{"compound": "Hg3Se2Cl2", "space_group": "I2_13, no. 199", "method": "r²SCAN+rVV10", "enthalpy of formation [eV atom⁻¹]": -0.59}
{"compound": "MnCl2", "space_group": "P4_2/mnm, no. 136", "system": "transition: Néel", "method": "r²SCAN linear response", "Curie-Weiss temperature from linear response [K]": -174, "linear-response magnon speed [km/s]": 8.2, "expt.": "MnCl2 (phase not stated): Curie-Weiss temperature -3.3 K (perpendicular component)"}
{"compound": "CaY2Se4", "space_group": "Cmmm", "method": "r²SCAN+rVV10", "atomic volume [A^3/atom]": 27.1}
{"compound": "Na2BaSe2", "space_group": "P-3m1", "method": "G₀W₀@r²SCAN", "computed Eg,dir − Eg (G0W0, no excitonic effects) [eV]": 0.00}
{"compound": "WHfN3", "space_group": "Cmcm, no. 63", "method": "DFT-r2SCAN", "enthalpy of formation [eV atom⁻¹]": -1.10}
{"compound": "SnI2F2", "space_group": "R3", "method": "r²SCAN+rVV10", "enthalpy of formation [eV atom⁻¹]": -1.55}
{"compound": "IrCoMnGe", "space_group": "P4_2/mmc, no. 131", "method": "DFT-r2SCAN", "atomic volume [A^3/atom]": 13.0}
{"compound": "WMoI2Br4", "space_group": "C2/m", "method": "r²SCAN+U", "total magnetic moment per atom [μ_B/atom]": 0.00}
{"compound": "TiFeSb", "space_group": "F-43m", "method": "DFT-r2SCAN", "density [g/cm³]": 6.94, "E_compound − E_competing phases [meV/atom]": 22, "cohesive energy [eV atom⁻¹]": 4.32, "density of states at the Fermi energy [per eV per atom]": 0.40}
{"compound": "AuNaF2", "space_group": "R-3m, no. 166", "method": "r²SCAN+rVV10", "total magnetic moment per atom [μ_B/atom]": 0.00}
{"compound": "PdK2H4", "space_group": "I4/mmm, no. 139", "method": "DFT-r2SCAN", "optical dielectric constant calculated with r2SCAN": 2.74}
{"compound": "beta-BaV2P4O14", "method": "r²SCAN+U", "density [g/cm³]": 3.41, "E_compound − E_competing phases [meV/atom]": -25}
{"compound": "K2AgF5", "space_group": "P4/mmm", "method": "DFT-r2SCAN", "total magnetic moment per atom [μ_B/atom]": 0.00}
{"compound": "AlKF4", "space_group": "P4/mbm, no. 127", "method": "DFT-r2SCAN", "computed min. direct gap [eV]": 8.21}
{"compound": "vacancy-ordered double perovskite Cs2TeBr6", "space_group": "Fm-3m, no. 225", "method": "HSEsol", "computed min. direct gap [eV]": 2.86, "density [g/cm³]": 4.48}
{"compound": "BiBr3", "space_group": "P6_3/mmc, no. 194", "method": "DFT-HSE06", "computed electronic band gap [eV]": 3.65}
{"compound": "TaKS3", "space_group": "P6_3mc, no. 186", "method": "r²SCAN+rVV10", "enthalpy of formation [eV atom⁻¹]": -1.27}
{"compound": "CuAgCs2O2", "space_group": "Pnnm, no. 58", "method": "DFT-HSE06", "computed min. direct gap [eV]": 2.37}
{"compound": "MoAlAc2O6", "space_group": "Fm-3m, no. 225", "method": "DFT-r2SCAN", "enthalpy of formation [eV atom⁻¹]": -3.16}
{"compound": "CoY2N3", "space_group": "Immm, no. 71", "method": "DFT-r2SCAN", "atomic volume [A^3/atom]": 12.5}
{"compound": "RbB3O5", "space_group": "Cc, no. 9", "method": "DFT-r2SCAN", "atomic volume [A^3/atom]": 12.3, "expt.": "RbB3O5 (P212121): volume 12.39 Å³/atom (diffraction)"}
{"compound": "GaNi3NaO5", "space_group": "R3m, no. 160", "method": "DFT-r2SCAN", "remark": "the magnetic order is undecided", "total magnetic moment per atom [μ_B/atom]": 0.20}
{"compound": "BeLi2O2", "space_group": "Iba2, no. 45", "method": "DFT-HSE06", "computed electronic band gap [eV]": 7.89}
{"compound": "Ir5Hf2LiB2", "space_group": "P4/mbm, no. 127", "method": "DFT-PBE", "density [g/cm³]": 16.61, "E_compound − E_competing phases [meV/atom]": 52, "cohesive energy [eV atom⁻¹]": 7.09, "density of states at the Fermi energy [per eV per atom]": 0.25}
{"compound": "alpha-Ga2O3", "space_group": "R-3c", "method": "r²SCAN+rVV10", "atomic volume [A^3/atom]": 9.6, "expt.": "Ga2O3 (C2/m): volume 10.44 Å³/atom (273 K, diffraction)"}
{"compound": "MnTl3LiCl6", "space_group": "R-3m, no. 166", "method": "r²SCAN+U+rVV10", "density [g/cm³]": 4.91, "E_compound − E_competing phases [meV/atom]": 69}
{"compound": "HfCo2Zn", "space_group": "Fm-3m", "method": "DFT-r2SCAN", "atomic volume [A^3/atom]": 13.6}
{"compound": "SrSnS2", "space_group": "P21/c", "method": "DD-RSH-CAM with spin-orbit coupling", "computed lowest direct band-to-band transition energy minus band gap in DD-RSH-CAM [eV]": 0.12}
{"compound": "WTaGeC", "space_group": "P6_3mc, no. 186", "method": "DFT-r2SCAN", "density [g/cm³]": 13.64, "E_compound − E_competing phases [meV/atom]": 164, "cohesive energy [eV atom⁻¹]": 7.03, "density of states at the Fermi energy [per eV per atom]": 0.42}
{"compound": "Hf2BaRaO6", "space_group": "P6_3/mmc, no. 194", "method": "DFT-HSE06", "enthalpy of formation [eV atom⁻¹]": -3.29}
{"compound": "WTaCr2O8", "space_group": "P2, no. 3", "method": "DFT-r2SCAN", "site magnetic moment (max.) [Bohr magnetons]": 2.57, "μ0M [T]": 0.64, "absolute DOS spin polarization at EF [%]": 100, "energy of the lowest non-ferromagnetic order relative to the ferromagnetic state [meV per magnetic atom]": 18}
{"compound": "Zn4Au3Ir", "space_group": "Pmm2, no. 25", "method": "DFT-r2SCAN", "shear modulus of elasticity [GPa]": 41, "Young modulus [GPa]": 113}